First-principles data

KBrF6 (R-3m), (11-20) surface, film thickness 3.8 Å; DFT (PBEsol); calculated smallest direct gap: 3.938 eV
LaLuO3 (P3m1), (11-20) surface, film thickness 3.7 Å; HSE06@PBE; calculated smallest direct gap: 4.576 eV; vs experiment: bulk LaLuO3 (perovskite, Pnma): optical gap 5.6 eV
CdZnS2 (Cm), (010) surface, film thickness 9.8 Å; hybrid DFT (HSE06); calculated smallest direct gap: 2.923 eV
cotunnite PbCl2, (001) surface, film thickness 5.0 Å; evGW0@PBEsol; calculated smallest direct gap: 5.144 eV; vs experiment: PbCl2 (Pnma): band gap 4.86 eV (probably a direct gap, at an unstated temperature, from optical spectra, on microcrystals embedded in NaCl)
SiO2 (P2_1/c); AM05; calculated smallest direct gap: 5.987 eV; vs experiment: SiO2 (P42/mnm): optical gap 8.75 eV (single crystal, 290 K, optical absorption threshold)
CuBSe2 (Pna21), (010) surface, 11.0 Å film; N12-SX; calculated smallest direct gap: 2.789 eV
Mg2GeSiN4 (Pmn2_1), (010) surface, film thickness 11.4 Å; HISS; calculated smallest direct gap: 3.837 eV
MgAgCl3 (R-3); HSEsol; calculated smallest direct gap: 4.542 eV
HRhS2 (Pmn21), sheet, 1 layer; GW (G0W0@r²SCAN); calculated smallest direct gap: 1.667 eV
α-PbO2-type MgF2, (010) surface, film thickness 8.3 Å; hybrid DFT (HSE06); calculated smallest direct gap: 8.603 eV; vs experiment: bulk MgF2 (P42/mnm): band gap 12.0 eV
K2NaScF6, (100)-oriented film, approx. thickness 12 Å, Cl instead of the outermost F; hybrid DFT (HSE06); calculated smallest direct gap: 5.802 eV
InSnI3 (C2/m), (110) surface, 12.9 Å film; hybrid DFT (HSE06); calculated smallest direct gap: 2.436 eV
CsHgFCl2 (P2_1/m), (010) surface, film thickness 9.0 Å; DFT (PBEsol) (remark: doubtful: the cells may differ in a second way, such as a distortion that only some of them made, so their differences needn't come from the stated change); calculated smallest direct gap: 2.761 eV
GaAsO4 (C222_1), (110) surface, film thickness 10.0 Å; optPBE-vdW; calculated smallest direct gap: 3.116 eV
MgH2OCl2 (Pnma), (001) surface, film thickness 11.3 Å; PBEsol+D3(BJ); calculated smallest direct gap: 2.203 eV
Al3PAs2 (P63mc), (10-10) surface, 10.3 Å film; hybrid DFT (HSE06); calculated smallest direct gap: 2.311 eV